Computed values

mitrofanovite Pt3Te4 by DFT (LDA) => calculated electronic band gap 0.00 eV [expt.: band gap 0 eV (trigonal layered mitrofanovite, metallic, no gap)]
Ca2Hf2S3O3 in Fmm2 by GW (G0W0 from r2SCAN) => calculated electronic band gap 3.21 eV